Calculated properties

With PBE, we obtain for hexagonal GaInO7Zn4 (No. 194) (-1.2% (0001) biaxial strain) a volume of 12.1 Å³/atom. Calculations on inverse spinel Mg2SnO4 (Imma) with PET-OMAD-S (machine-learned potential) yield a volume of 11.6 Å³/atom. With LDA, we obtain for Na2Ga (I4/mcm) a volume of 25.1 Å³/atom. Calculations on orthorhombic CrTa (No. 65) with MACE-MPA-0 (machine-learned potential) yield a volume of 15.0 Å³/atom. Calculations on MgSnO2 (Pmm2) with PBE yield a volume of 19.5 Å³/atom. Calculations on hexagonal AgGeY (No. 189) with PET-OMat-S (machine-learned potential) yield a volume of 20.9 Å³/atom. Calculations on tetragonal HfO6SnSr2 (No. 83) (uniaxial strain ε = +1.6% along [100]) with PBE yield a volume of 14.0 Å³/atom. With PBEsol, we obtain for GeO2 (Pa-3) a volume of 8.7 Å³/atom. Experiment gives GeO2 (P42/mnm) a volume of 9.26 Å³/atom (diffraction). Calculations on Pb3HfTi2O9 (P-3m1) (-3% biaxial strain in the (10-10) plane) with PBE yield a volume of 12.8 Å³/atom. With MACE-MPA-0 (machine-learned potential), we obtain for Cr5Te8 (P-3m1) a volume of 25.9 Å³/atom. Calculations on tetragonal LaNaO6Pb2 (No. 121) with MACE-MPA-0 (machine-learned potential) yield a volume of 14.9 Å³/atom. With PET-OMat-S (machine-learned potential), we obtain for hexagonal CHf (No. 187) a volume of 13.1 Å³/atom. Calculations on monoclinic Pt3SSe4Te (No. 8) with vdW-DF-cx yield a volume of 21.1 Å³/atom. With PBE+D3(BJ), we obtain for monoclinic Al2Mg3N4 (No. 15) (uniaxial strain ε = -1.5% along [001]) a volume of 10.6 Å³/atom. Calculations on SiC3 (Imm2) with PET-OMat-S (machine-learned potential) yield a volume of 8.2 Å³/atom. With r2SCAN, we obtain for marcasite FeS2 (Pnnm) (-0.8% uniaxial strain along [001]) a volume of 13.5 Å³/atom. Measurements on unstrained FeS2 (Pnnm) find a volume of 13.61 Å³/atom (diffraction). Calculations on CoMoGe2 (P21) (+1% uniaxial strain along [010]) with PBEsol yield a volume of 13.8 Å³/atom. Calculations on CdMg3Se2Te2 (Pm) with PET-OMAD-S (machine-learned potential) yield a volume of 30.0 Å³/atom. With CHGNet 0.3.0 (machine-learned potential), we obtain for triclinic F5Mn3O (No. 2) (+3% (001) biaxial strain) (remark: not the ground state) a volume of 13.3 Å³/atom. With PET-OMat-S (machine-learned potential), we obtain for rhombohedral GeSiSn2 (No. 160) a volume of 29.0 Å³/atom. With PBE, we obtain for Li3As (Fm-3m) a volume of 14.4 Å³/atom. In experiments on Li3As (P63/mmc), the volume is 16.27 Å³/atom (diffraction). Calculations on rhombohedral Cr3O6Ti (No. 146) with PET-OMat-S (machine-learned potential) yield a volume of 10.5 Å³/atom. Calculations on cubic F2Sr (No. 225) (+0.8% (110) biaxial strain) with MACE-MPA-0 (machine-learned potential) yield a volume of 17.1 Å³/atom. Measurements on unstrained F2Sr (Fm-3m) find a volume of 15.54 Å³/atom (diffraction). With PET-OMAD-S (machine-learned potential), we obtain for ZrSnGeSi3N8 (R3m) a volume of 10.3 Å³/atom.